Simulation summary

[RPBE] monoclinic CuO (remark: without LO-TO splitting): highest-frequency Γ mode without LO–TO splitting = 499 cm^-1 [experimental value: highest zone-centre phonon 625 cm⁻¹ (monoclinic (tenorite), powder, 300 K, Raman spectroscopy)]
[vdW-DF-cx] Zr2Ag (space group I4/mmm): formation energy = -0.13 eV atom⁻¹
[BEEF-vdW] alpha-Al3Y: volume per atom = 19.6 Å^3/atom
[PBEsol] monoclinic Ti5BaO11 (space group P21/c) (remark: of the electrons alone, at long wavelengths): index of refraction (n) = 2.44, Δn = 0.0743
[PBE+D3] CsPbI2Br (space group Pnma): volume per atom = 44.9 Å^3/atom [experimental value: CsPbI2Br (P21/m): volume 48.16 Å³/atom (295 K, diffraction)]
[BLYP] ZnWO4 (space group P2/c): static εr = 22.2 [experimental value: static permittivity 15 (microwave permittivity)]
[PET-OMATPES (a learned potential that was trained on r2SCAN), at its own relaxed structure and not DFT's] ScNi2 (space group Fd-3m): volume per atom = 13.4 Å^3/atom [experimental value: volume 13.72 Å³/atom (diffraction)]
[revPBE] cubic Re2Cd2O7 (space group Fd-3m): total magnetic moment per atom = 0.00 μB per atom
[r²SCAN] orthorhombic YF3 (space group Pnma): computed Eg^dir = 8.68 eV
[RPBE] beta-Cs2SO4 (remark: without LO-TO splitting): highest-frequency Γ mode without LO–TO splitting = 1067 cm^-1
[optB88-vdW] orthorhombic CdEuGeS4 (space group Ama2): formation energy = -1.05 eV atom⁻¹
[LDA] Ba3NiTa2O9 (space group P-3m1): electronic part of the relative permittivity (εel) = 5.79
[rev-vdW-DF2] cubic NdB6 (space group Pm-3m): volume per atom = 10.0 Å^3/atom [experimental value: volume 10.05 Å³/atom (diffraction)]
[revTPSS] Na2WO4 (space group Fd-3m): formation energy = -2.10 eV atom⁻¹ [experimental value: formation enthalpy -1547 kJ/mol (cubic, 298 K)]
[HSE06] tetragonal BaTiO3 (space group P4mm): computed Eg^dir = 3.90 eV [experimental value: smallest direct gap 3.05 eV (298 K, optical absorption)]
[r2SCAN, Reuss's bound at 300 K] orthorhombic ZnBaF4 (space group Cmc21): bulk modulus B = 56 GPa